{"formula": "CuSe3Br", "sg": "Pmna", "xc": "rVV10", "unit cell dimension a [Å]": 14.630, "b-axis length [Å]": 4.615, "lattice parameter c [Å]": 7.744, "expt.": "a = 14.363, b = 4.488, c = 7.696 Å (diffraction, on the paper's own axes)"}
{"formula": "Tl2BiP2S7", "sg": "C2/c", "xc": "DFT-r2SCAN", "unit cell dimension a [Å]": 23.330, "b-axis length [Å]": 6.755, "lattice parameter c [Å]": 18.832, "lattice parameter β [°]": 120.55}
{"formula": "zinc-blende HgSe", "sg": "F-43m", "xc": "PBE+D3", "unit cell dimension a [Å]": 6.172, "expt.": "a = 6.084 Å (cubic)"}
{"formula": "orthorhombic perovskite NaOsO3", "xc": "r²SCANh", "unit cell dimension a [Å]": 5.363, "b-axis length [Å]": 7.546, "lattice parameter c [Å]": 5.304, "expt.": "a = 5.338, b = 5.383, c = 7.582 Å (orthorhombic perovskite, single crystal, Pbnm setting, single-crystal XRD, on the paper's own axes)"}
{"formula": "gray As", "xc": "DFT-PBE", "unit cell dimension a [Å]": 3.807, "lattice parameter c [Å]": 10.869, "expt.": "a = 3.76, c = 10.555 Å (arsenic structure, 299 K, X-ray diffraction)"}
{"formula": "NaB3O5", "sg": "P2_1/c", "xc": "HSEsol", "unit cell dimension a [Å]": 8.953, "b-axis length [Å]": 11.018, "lattice parameter c [Å]": 12.024, "lattice parameter β [°]": 90.59}
{"formula": "Te-I", "xc": "r²SCANh", "unit cell dimension a [Å]": 4.712, "lattice parameter c [Å]": 5.834, "expt.": "a = 4.456, c = 5.927 Å (hexagonal A8, 293 K)"}
{"formula": "titanite-type CaSi2O5", "xc": "r²SCAN+D4", "unit cell dimension a [Å]": 6.331, "b-axis length [Å]": 8.377, "lattice parameter c [Å]": 6.544, "lattice parameter β [°]": 113.23, "expt.": "a = 6.342 Å (single crystal, single-crystal X-ray diffraction at room pressure, on the paper's own axes)"}
{"formula": "B20 RuGe", "sg": "P213", "xc": "revTPSS", "unit cell dimension a [Å]": 4.821, "expt.": "a = 4.846 Å (FeSi type, x-ray diffraction)"}
{"formula": "SbO2", "sg": "Pna2_1", "xc": "optB86b-vdW", "unit cell dimension a [Å]": 5.495, "b-axis length [Å]": 4.861, "lattice parameter c [Å]": 11.863, "expt.": "a = 5.456, b = 4.814, c = 11.787 Å (diffraction, on the paper's own axes)"}
{"formula": "Ba2BiFeS5", "sg": "Pnma", "xc": "BLYP", "unit cell dimension a [Å]": 12.536, "b-axis length [Å]": 9.040, "lattice parameter c [Å]": 9.392, "expt.": "a = 12.096, b = 8.893, c = 8.824 Å (orthorhombic Pnma, powder, 300 K, synchrotron XRPD Rietveld, on the paper's own axes)"}
{"formula": "alpha-Rh2O3", "xc": "BLYP", "unit cell dimension a [Å]": 5.249, "lattice parameter c [Å]": 14.214, "expt.": "a = 5.13, c = 13.85 Å (powder)"}
{"formula": "antifluorite Na2Se", "sg": "Fm-3m", "xc": "SCAN", "unit cell dimension a [Å]": 6.739, "expt.": "a = 6.823 Å (antifluorite)"}
{"formula": "spinel Er2CdS4", "xc": "OFR2", "unit cell dimension a [Å]": 11.071, "expt.": "a = 11.135 Å (spinel)"}
{"formula": "SmBiW2O9", "sg": "Pnma", "xc": "PBE+U", "unit cell dimension a [Å]": 33.071, "b-axis length [Å]": 5.756, "lattice parameter c [Å]": 3.988, "expt.": "a = 32.38, b = 5.664, c = 3.996 Å (293 K, diffraction, on the paper's own axes)"}
{"formula": "argutite (GeO2)", "xc": "BLYP", "unit cell dimension a [Å]": 4.537, "lattice parameter c [Å]": 2.925, "expt.": "a = 4.396 Å (298 K, X-ray powder diffraction)"}
{"formula": "B2 CoAl", "xc": "BLYP", "unit cell dimension a [Å]": 2.878, "expt.": "a = 2.854 Å (β)"}
{"formula": "SrMn2As2", "sg": "P-3m1", "xc": "rev-vdW-DF2", "unit cell dimension a [Å]": 4.185, "lattice parameter c [Å]": 7.216, "expt.": "a = 4.29, c = 7.24 Å (trigonal, corrugated honeycomb Mn layers, single crystal, 5 K, single-crystal neutron diffraction)"}
{"formula": "δ-TiH2", "sg": "Fm-3m", "xc": "rev-vdW-DF2", "unit cell dimension a [Å]": 4.404, "expt.": "a = 4.46 Å (face-centered cubic, hydrogen-rich phase, composition presumed TiH2)"}
{"formula": "α-Mg3Bi2", "xc": "vdW-DF-cx", "unit cell dimension a [Å]": 4.672, "lattice parameter c [Å]": 7.377, "expt.": "a = 4.666, c = 7.401 Å (D5_2 (La2O3 type))"}
{"formula": "YNiSb", "sg": "F-43m", "xc": "revPBE", "unit cell dimension a [Å]": 6.404, "expt.": "a = 6.312 Å (diffraction)"}
{"formula": "rock-salt SrS", "sg": "Fm-3m", "xc": "rVV10", "unit cell dimension a [Å]": 6.050, "expt.": "a = 6.02 Å (298 K)"}
{"formula": "Fe3P", "sg": "I-4", "xc": "DFT-r2SCAN", "unit cell dimension a [Å]": 9.109, "lattice parameter c [Å]": 4.372, "expt.": "a = 9.102, c = 4.459 Å (295 K, powder X-ray diffraction)"}
{"formula": "SmPd2Al3", "sg": "P6/mmm", "xc": "DFT-HSE06", "unit cell dimension a [Å]": 5.428, "lattice parameter c [Å]": 4.189, "expt.": "a = 5.397, c = 4.199 Å (single crystal, 20 K, single-crystal neutron diffraction)"}
{"formula": "B1 BaS", "xc": "DFT-PBE", "unit cell dimension a [Å]": 6.432, "expt.": "a = 6.386 Å (rock salt)"}
{"formula": "monoclinic InNbO4", "xc": "optB86b-vdW", "unit cell dimension a [Å]": 4.867, "b-axis length [Å]": 5.825, "lattice parameter c [Å]": 5.169, "lattice parameter β [°]": 91.02, "expt.": "a = 4.843, b = 5.771, c = 5.149 Å (powder X-ray diffraction at ambient conditions, on the paper's own axes)"}
{"formula": "wurtz-stannite Cu2ZnSiS4", "xc": "DFT-r2SCAN", "unit cell dimension a [Å]": 7.314, "b-axis length [Å]": 6.406, "lattice parameter c [Å]": 6.115, "expt.": "a = 7.437, b = 6.4, c = 6.139 Å (296 K, diffraction, on the paper's own axes)"}
{"formula": "zabuyelite (Li2CO3)", "xc": "DFT-HSE06", "unit cell dimension a [Å]": 8.287, "b-axis length [Å]": 4.962, "lattice parameter c [Å]": 6.262, "lattice parameter β [°]": 114.10, "expt.": "a = 8.345, b = 4.975, c = 6.16 Å (4 K, neutron powder diffraction, on the paper's own axes)"}
{"formula": "rock-salt TmAs", "sg": "Fm-3m", "xc": "DFT-r2SCAN", "unit cell dimension a [Å]": 5.716, "expt.": "a = 5.711 Å (NaCl type)"}
{"formula": "Nb2SnC MAX phase", "xc": "PBE0", "unit cell dimension a [Å]": 3.245, "lattice parameter c [Å]": 13.698, "expt.": "a = 3.238 Å (powder, X-ray diffraction)"}
{"formula": "Pd(IO3)2", "sg": "Pbca", "xc": "DFT-r2SCAN", "unit cell dimension a [Å]": 6.016, "b-axis length [Å]": 6.127, "lattice parameter c [Å]": 14.851, "expt.": "a = 5.839, b = 6.037, c = 15.071 Å (293 K, diffraction, on the paper's own axes)"}
{"formula": "Pd2HfIn", "sg": "Fm-3m", "xc": "r²SCAN0", "unit cell dimension a [Å]": 6.523, "expt.": "a = 6.53 Å (L2_1 Heusler, polycrystal, powder XRD)"}